Crystal	Space group	Case	Functional	Volume per atom [Å³/atom]	lab value
NaP2TlZn2	P-3m1	-	DFT (r2SCAN)	21.9	-
C8H4N2S2	P21/c	at 6 GPa	r2SCAN+rVV10	9.3	C8H4N2S2 (P21/c) at ambient pressure: volume 11.69 Å³/atom (153 K, diffraction)
GaLaSe2	Cm	-	DFT-PBEsol	23.9	-
F6GaY	Fm-3m	-	DFT (LDA)	16.1	-
Ba2YNbO6	Fm-3m	+2.4% biaxial strain in the (001) plane	PET-OMAD-S (machine-learned potential)	15.5	unstrained Ba2YNbO6 (Fm-3m): volume 14.99 Å³/atom (diffraction)
BaCa2Zn2CdIn	R3m	-	PET-OMAD-S (machine-learned potential)	28.6	-
CdSb2Sr2	Cmc21	-	DFT (r2SCAN)	34.1	-
Cs2I6LiV	P-3m1	uniaxial [0001] strain of +1%	DFT (r2SCAN)	40.6	-